Ca1 Ni2 P2 [I4/mmm] | r²SCAN | V/N: 14.1 Å³/atom
Se1 Te1 Ti1 [P3m1] | rVV10 (remark: without LO-TO splitting) | ω_max(Γ): 287 1/cm
Au2 Bi1 Ni3 [P6̄m2] | SevenNet-0 (machine-learned potential) | G_VRH: 31.45 GPa | modulus of elasticity (Hill average): 86.59 GPa | elastic constant C11: 163.9 GPa | elastic constant C12: 109.6 GPa | elastic constant C13: 76.18 GPa | elastic constant C33: 199.4 GPa
ordered Mg₀.₂Zn₀.₈Te [I4̄m2] | r²SCAN | crystallographic density D_x: 5.185 g/cm^3 | mean distance to the closest neighbouring atom: 2.667 angstrom | lattice constant a: 4.369 angstrom | c lattice constant: 31.00 angstrom | mean distance between the tellurium site and the 4 closest atoms: 2.679 angstrom
Ag5 Ba2 Y2 Zn3 [P1] | LDA | D(E) averaged from about 0.4 eV below to about 0.4 eV above E_F: 0.694 states/eV per atom
Ba2 Hf1 Se4 [I4/mmm] | GGA-PBEsol | incompressibility: 54 GPa
NaGdSe2 [R-3m], -0.8% biaxial strain in the (0001) plane | PBEsol0 (remark: without LO-TO splitting) | ω_max(Γ): 194 1/cm
Hf1 Ir1 Pd1 Sc1 [F4̄3m] | rSCAN | D(E) averaged from about 0.2 eV below to about 0.2 eV above E_F: 0.609 states/eV per atom | mean Fermi speed: 4.792 10⁵ m/s
Al1 Ge1 P1 S1 [P3m1] | rVV10 | incompressibility: 38 GPa
Zn2Pb3Te5 [I-4m2] | LDA (remark: doubtful: the gap is so narrow that the bands may be crossed or inverted) | calculated minimum direct energy gap: 0.569 eV
Al1 Ba2 Mg3 [R3̄m] | SevenNet-0 (machine-learned potential) | V/N: 31.1 Å³/atom [experiment: Al1 Ba2 Mg3 (P63/mmc): volume = 29.41 Å³/atom (293 K, diffraction)]
half-Heusler LiZnN, +0.5% strain applied along the [111] axis | SCAN | energy difference ΔE with respect to the unstrained lattice: 0.132 meV per atom | applied uniaxial stress (σ > 0 for tension): 0.979 GPa
Pd5 V1 [Cmmm] | LAK | D(E) averaged from about 0.2 eV below to about 0.2 eV above E_F: 0.903 states/eV per atom | spin polarization near the Fermi level: 44.75 % | largest local spin magnetic moment μ_spin: 1.641 μB
Cu5 Mg1 [P6̄2m] | GGA-PBEsol | incompressibility: 117 GPa
face-centered tetragonal In | vdW-DF3-opt2 | calculated VBM–CBM gap: 0.00 eV [experiment: band gap = 0 eV (a metal, no gap)]
SnSi3Ge6 [Cm], at 4 GPa | PET-OMat-S (machine-learned potential) | minimum optical phonon frequency ω_min at the Γ point (imaginary modes negative): 59.94 1/cm
Al3 As2 N1 [I4̄m2], +3% equibiaxial strain in (001) | r²SCAN | lattice constant a: 3.837 angstrom | c lattice constant: 14.77 angstrom | crystallographic density D_x: 3.737 g/cm^3 | mean distance to the closest neighbouring atom: 2.238 angstrom | minimum distance from As to its nearest neighbors: 2.411 angstrom | largest As–ligand distance in the first coordination shell: 2.417 angstrom
Cd1 Pb2 S5 Sn2 [R3̄m] | TASK | electron effective mass: 0.35 mₑ
NbRhGe [F-43m], +0.5% uniaxial strain along [110] | LDA | V/N: 16.9 Å³/atom
La2 O2 Te1 [P3̄m1] | TM | V/N: 22.3 Å³/atom [experiment: La2 O2 Te1 (I4/mmm): volume = 22.26 Å³/atom (diffraction)]
Pd2 Ta1 [Immm], -1.5% strain applied along the [001] axis | r2SCAN+SOC | D(E) averaged from about 0.2 eV below to about 0.2 eV above E_F: 0.561 states/eV per atom | mean Fermi speed: 5.303 10⁵ m/s | energy difference ΔE with respect to the unstrained lattice: 2.727 meV per atom | applied uniaxial stress (σ > 0 for tension): -3.903 GPa
As4 Cd1 Ge2 Mg1 [I4̄] | HSE | calculated minimum direct energy gap: 1.041 eV
Au1 Ta1 [Cmme], 20 GPa | SCAN+rVV10 | D(E) averaged from about 0.2 eV below to about 0.2 eV above E_F: 0.603 states/eV per atom | mean Fermi speed: 5.435 10⁵ m/s
Pt2 Ta1 [Cmcm] | GGA-PBEsol | largest Pt–ligand distance in the first coordination shell: 3.117 angstrom
As1 Ba2 Br2 Sb1 Sr2 [P2/m] | r2SCAN+D4 (remark: doubtful) | average high-frequency dielectric constant: 5.451 | static refractive index n(0) averaged over directions: 2.335
ZnTaVO6 [P1] | GGA-PBEsol | θ_D from elastic constants: 267.0 K
P1 Ru1 Y2 [Amm2] | HSEsol | V/N: 20.2 Å³/atom
FeP [I41md] | TASK | D(E) averaged from about 0.2 eV below to about 0.2 eV above E_F: 0.393 states/eV per atom | mean Fermi speed: 4.277 10⁵ m/s | spin polarization near the Fermi level: -20.87 % | largest local spin magnetic moment μ_spin: 1.677 μB [experiment: FeP (Pnma): ordered moment = 0.46 μB (for Fe, 4.2 K, Fe I site)]
Fe1 O6 Pb1 Sr1 Ta1 [F4̄3m] | PBEsol+U (remark: not the ground state) | largest local spin magnetic moment μ_spin: 4.396 μB
Ba1 Cd1 Ni2 [R3̄m] | rMS-RPBEl | V/N: 23.3 Å³/atom
InSb-IV [Cmcm], -1.2% uniaxial strain along [001] | MACE-MPA-0 (machine-learned potential) (remark: doubtful: it relaxed to a cell whose proportions differ from the given one's by over 8%) | minimum optical phonon frequency ω_min at the Γ point (imaginary modes negative): 16.19 1/cm
RbRhTe2 [R3m] | GGA-PBEsol | θ_D from elastic constants: 206.6 K